We ran PBE+D3(BJ) on NbSe2 in P6_3/mmc, hexagonal (at 2 GPa) and found that its volume is 19.9 Å³ per atom. As measured, NbSe2 (P63/mmc) at ambient pressure has a volume of 21.44 Å³/atom (diffraction).
We ran PBE on Ag2TeO3 in C2/m, monoclinic and found that its calculated smallest direct gap is 0.950 eV.